formula & space group & case & theory & remark & result & measured \\
\hline
TiMoRu & P4/nmm & - & DFT-r2SCAN & - & formation energy per atom -0.28 eV atom⁻¹ & - \\
Ba2CaSiO & C2/m & - & DFT-PBEsol & - & formation energy per atom -1.32 eV atom⁻¹ & - \\
Mo1 Ni3 & P6$_3$/mmc, No. 194 & - & DFT-PBEsol & - & bulk modulus 255 GPa & - \\
Co1 Ni1 Ru1 W1 & Pmmm, No. 47 & (001) in-plane biaxial strain of +1% & OFR2 & - & computed E$_g$ 0.00 eV & - \\
Zr2MoPd & P4/mmm & on the lattice of Ti2MoPd & DFT-PBEsol & without LO-TO splitting & ω$_{max}$(Γ) 288 1/cm & - \\
AlGeTe & R-3m & - & r2SCAN+D3(BJ) & - & electron effective mass m* 0.09 m_0 & - \\
Cd1 K2 S4 Sn1 & I$\bar{4}$2m, No. 121 & under 1.5 GPa & DFT-PBEsol & - & low-frequency dielectric constant 9.0 & - \\
Al3 As1 P1 Sb1 & P3m1, No. 156 & - & DFT-r2SCAN & - & atomic volume 24.1 Å³ per atom & - \\
Ta2W3V4 & P-3m1 & - & LAK & doubtful: it includes the strain energy of another functional's geometry & formation energy per atom -0.01 eV atom⁻¹ & - \\
Au4 Ba2 Cd2 Cu1 Zn1 & C222, No. 21 & same cell size and shape as Ba$_2$Cd$_2$Au$_4$ZnAg & PET-MAD-S 1.6 (machine-learned potential) & without LO-TO splitting & ω$_{max}$(Γ) 137 1/cm & - \\
Mo1 Sn1 Te4 & Cm, No. 8 & - & rVV10 & - & average DOS within approximately ±0.2 eV of the Fermi level 0.633 states/eV per atom; arithmetic mean of the Voigt and Reuss shear moduli 12.57 GPa; Young's modulus (Voigt–Reuss–Hill average) 33.78 GPa; isotropic Poisson ratio (VRH) 0.344; longitudinal sound velocity v$_l$ (polycrystalline) 2.818 km/s; polycrystalline transverse sound velocity 1.375 km/s & - \\
mercuric fluoride & Pnma, No. 62 & uniaxial strain ∥ [100]: +2% & PET-OMAD-S+D3(BJ) (machine-learned potential) & - & atomic volume 12.7 Å³ per atom & unstrained HgF2 (Fm-3m): volume 14.17 Å³/atom (diffraction) \\